| compound | space group | system | functional | remark | result | experiment |
|---|---|---|---|---|---|---|
| HfTi3N4 | P4/mmm | +3% biaxial strain in the (100) plane, other dimensions held | GGA-PBEsol | - | electronic density of states near the Fermi level (within about 0.2 eV) 0.442 states/eV per atom | - |
| CuAlAsI | R3m | - | PBE+D3(BJ) | - | electronic density of states near the Fermi level (within about 0.2 eV) 0.355 states/eV per atom; mean Fermi speed 7.216 10⁵ m/s | - |
| Na3As-type Rb3As | - | - | GGA-PBE | doubtful | electronic density of states near the Fermi level (within about 0.2 eV) 0.094 states/eV per atom | - |
| Rb2CrF6 | Fm-3m | +2% biaxial strain in the (001) plane | GGA-PBEsol | doubtful: the average over energy may be far from the value at the Fermi level itself, and can even change the other way | electronic density of states near the Fermi level (within about 0.2 eV) 0.829 states/eV per atom | - |
| LaTiO2S | P4/mmm | - | AM05 | - | electronic density of states near the Fermi level (within about 0.2 eV) 0.367 states/eV per atom | - |
| V2O5 | I4/mmm | on the lattice of Ta2O5 | rev-vdW-DF2 | - | electronic density of states near the Fermi level (within about 0.2 eV) 0.419 states/eV per atom | - |
| tetragonal WSi2 | I4/mmm | -1% uniaxial strain along [100] | rev-vdW-DF2 | - | electronic density of states near the Fermi level (within about 0.2 eV) 0.098 states/eV per atom; E(ε) − E(0) 1.648 meV/atom; uniaxial stress (tension positive) -3.905 GPa | - |
| Mn | Im-3m | - | GGA-PBE | not the ground state | electronic density of states near the Fermi level (within about 0.2 eV) 2.060 states/eV per atom; mean Fermi speed 2.537 10⁵ m/s; spin polarization ratio near the Fermi energy 58.23 %; maximum site-projected spin moment 0.907 μ_B | Mn (I-43m): ordered moment = 0.2 μB (for Mn) |